Calculated properties

alpha-Sn in Fd$\bar{3}$m | r2SCAN+D3 | volume: 34.9 Å³/atom; vs measured: volume = 34.19 Å³/atom (diffraction)
CsYCdSe$_{3}$ in Cmcm | r2SCAN0 | volume: 32.0 Å³/atom; vs measured: volume = 30.91 Å³/atom (153 K, diffraction)
Cs$_{2}$MgSn$_{3}$Se$_{8}$ in P2$_{1}$2$_{1}$2$_{1}$ | rev-vdW-DF2 | cell parameter a: 7.932 Å | lattice parameter b: 12.628 Å | c lattice constant: 18.621 Å; vs measured: a = 7.905, b = 12.766, c = 18.474 Å (293 K, diffraction, on the paper's own axes)
K$_{2}$AgVS$_{4}$ in Fddd | DFT (r2SCAN) | formation energy: -1.12 eV atom⁻¹
CdTe | OFR2 | volume: 34.2 Å³/atom; vs measured: volume = 34.01 Å³/atom (diffraction)
Hg$_{7}$InS$_{6}$Cl$_{5}$ in P$\bar{1}$ | hybrid DFT (HSE06) | volume: 27.4 Å³/atom; vs measured: volume = 25.02 Å³/atom (293 K, diffraction)
BiMn$_{2}$O$_{5}$ in Pbam | PBE0 | cell parameter a: 7.603 Å | lattice parameter b: 8.511 Å | c lattice constant: 5.730 Å; vs measured: a = 7.54, b = 8.534, c = 5.766 Å (diffraction, on the paper's own axes)
marshite (CuI) | r2SCAN+rVV10 | theoretical VBM–CBM gap: 1.67 eV; vs measured: band gap = 3.1 eV (zincblende)
TiBr4 in Pa-3 | DFT-PBEsol | formation energy: -1.16 eV atom⁻¹; vs measured: formation enthalpy = -616.7 kJ/mol (298 K)
La$_{2}$MgTiO$_{6}$ in P2$_{1}$/c | hybrid DFT (HSE06) | ε$_{∞}$: 4.46
δ-CsPbI$_{3}$ | r2SCAN0 | formation energy: -1.26 eV atom⁻¹; vs measured: formation enthalpy = -538.9 kJ/mol (solution calorimetry in DMSO)
BiCdO$_{2}$Cl in P2$_{1}$/m | PBE+D3 | cell parameter a: 6.094 Å | lattice parameter b: 4.190 Å | c lattice constant: 7.595 Å | β: 100.64 deg; vs measured: a = 7.588, b = 4.14, c = 6.059 Å (293 K, powder X-ray diffraction, on the paper's own axes)